At the DFT (PBEsol) level, Nb4VC5 (space group R-3m, no. 166) ((11-20) plane strained biaxially by +2%, remaining dimensions unchanged) shows a density of states N(E) averaged over approximately EF ± 0.2 eV of 0.442 states/eV per atom, an E_strain of 19.16 meV atom⁻¹ and a half-trace of the in-plane stress tensor (compression negative) of 13.84 GPa. According to rev-vdW-DF2, WMoSb2I2 (space group P-6m2, no. 187) has a heat of formation of 0.29 eV/atom. At the r2SCAN meta-GGA level, Ba2LaNbO6 (space group C2/m, no. 12) (-1.6% (010) biaxial strain) shows a longest La–X distance (X = first-shell neighbor) of 2.385 Å and an out-of-plane strain ε⊥ for the (010) orientation of 1.440 %. According to PBE+D3(BJ), MgZn2Se3 (space group P3m1) has a theoretical bandgap energy of 1.41 eV. According to MACE-MPA-0 (machine-learned potential), KTaO3 (space group Pm-3m) (+0.8% biaxial strain in the (111) plane) (remark: without LO-TO splitting) has a highest-frequency Γ mode without LO–TO splitting of 479 cm⁻¹. When unstrained KTaO3 (Pm-3m) is measured, the highest zone-centre phonon is 546 cm⁻¹ (single crystal, 300 K, hyper-Raman scattering). At the RPBE level, a 2D slab of TaWO4 shows a work function Φ of 6.95 eV. At the PET-MAD-S 1.6 (machine-learned potential) level, filled skutterudite LaRu4P12 (+0.5% [001] uniaxial strain) shows an E_strain of 0.319 meV atom⁻¹ and an applied uniaxial stress (σ > 0 for tension) of 1.292 GPa. According to PBE+D3(BJ), WMoO4 (space group P-3m1, no. 164) has a V/N of 11.5 Å^3/atom.